Calculated properties

formula  symmetry  system  functional  remark  result  observed
CdHg2S5Zn2  R3m, #160  -  r²SCAN-L  -  direction-averaged hole mass m_h (harmonic mean) 0.271 m_0  -
HfPtS6Zr  Cm, #8  -  LDA  doubtful: it includes the strain energy of another functional's geometry  formation enthalpy -1.25 eV per atom  -
RaAgSH  P4/nmm  -  PBEsol  -  lowest Γ-point phonon frequency excluding acoustic modes (imaginary reported as negative) 50.04 cm-1; average ε_∞ 6.478; directionally averaged long-wavelength refractive index 2.545  -
Fe6GaIn  P4/mmm, #123  -  LAK  doubtful: it includes the strain energy of another functional's geometry  formation enthalpy 0.11 eV per atom  -
GaNiPdPt  P4/nmm, #129  -  LDA  -  density of states N(E) averaged over approximately E_F ± 0.2 eV 0.853 states/eV per atom  -
CdCu4Zr  F-43m, #216  at the lattice parameters of ZrCu4Zn  SCAN  -  density of states N(E) averaged over approximately E_F ± 0.2 eV 0.173 states/eV per atom  -
Ni3S4  C2/m  -  PBEsol  -  mean atomic volume 13.7 Å³ per atom  Ni3S4 (Fd-3m): volume = 16.05 Å³/atom (diffraction)
Mn2S3  R-3c, #167  -  HSE06  -  density of states N(E) averaged over approximately E_F ± 0.2 eV 0.344 states/eV per atom; largest local magnetic moment (spin contribution) 3.461 Bohr magnetons  -
BiIn2Ni3  P6/mmm, #191  P6/mmm ordered phase, 67% dissimilar pairs  r2SCAN  -  density 9.619 g/cm^3; mean distance to the closest neighbouring atom 2.657 Å  -
Al2Co3Ti  P4/mmm, #123  -  LDA  -  mean atomic volume 11.5 Å³ per atom  -
Ba3Ga2Ge2  Immm, #71  biaxially strained by +1.2% in the (001) plane  PBEsol  -  density of states N(E) averaged over approximately E_F ± 0.2 eV 0.419 states/eV per atom; energy relative to the unstrained structure 1.935 meV/atom; average in-plane stress (σ_xx + σ_yy)/2 (tensile > 0) 0.874 GPa  -
CoScW  Imma, #74  -  r2SCAN  -  computed energy gap 0.00 eV  -
L12 Fe3Ge  -  [001] axis strained uniaxially by +2%  MACE-MPA-0 (machine-learned potential)  -  mean atomic volume 12.3 Å³ per atom  unstrained Fe3Ge (P63/mmc): volume = 12.21 Å³/atom (diffraction)
cubic perovskite AgF3Ni  Pm-3m, #221  -  HSE06  -  magnetic moment 0.00 μB per atom  -
SSeSnZn  P6_3mc, #186  -  r²SCAN+rVV10  -  threshold energy for strong absorption (10 per micrometer) 2.140 eV; R at 589 nm 29.52 %; refractive index n (λ = 589 nm) 3.322; extinction coefficient k at 589 nm 0.418; refractive index n (λ = 193 nm) 1.834; extinction coefficient k at 193 nm 1.869  -
GeSiC  I-4m2  -  SCAN  -  density of states N(E) averaged over approximately E_F ± 0.2 eV 0.107 states/eV per atom  -
Au2Fe3Ho  P6/mmm, #191  at the lattice parameters of HoFe3Cu2  PBEsol+DMFT  4f levels left out  computed energy gap 0.00 eV  -
F5SnV  Immm, #71  treated as non-magnetic  PBEsol  -  density of states N(E) averaged over approximately E_F ± 0.4 eV 0.906 states/eV per atom; energy relative to the ferromagnetically initialized configuration 732.5 meV per V atom  -
Co2RhSc3  I4/mmm, #139  at p = 4.5 GPa  r2SCAN  -  unit cell dimension a 4.434 Å; c 18.82 Å; density 6.386 g/cm^3; mean distance to the closest neighbouring atom 2.708 Å; shortest Co–neighbor distance in the first coordination shell 2.696 Å; longest Co–neighbour distance in the first coordination sphere 2.727 Å  -
Ca2O10P2U  C2/m, #12  -  HISS  -  mean atomic volume 12.9 Å³ per atom  -
CuMoRuW  Pmm2, #25  -  OFR2  -  mean atomic volume 14.0 Å³ per atom  -
CaEuFe4Si4  Cmmm  -  r2SCAN  doubtful: it relaxed to a cell whose proportions differ from the given one's by over 8%  mean atomic volume 15.9 Å³ per atom  -
Ag8Al3Ga3  Pm, #6  Pm ordered phase, 29% dissimilar pairs  rMS-RPBEl  doubtful: it includes the strain energy of another functional's geometry  relative energy vs. the Pm ordering with 67% heteroatomic pairs -3.139 meV/atom  -
NaUSe4  R-3m  -  SevenNet-l3i5 (machine-learned potential)  doubtful: it relaxed to a cell whose proportions differ from the given one's by over 8%  mean atomic volume 26.4 Å³ per atom  -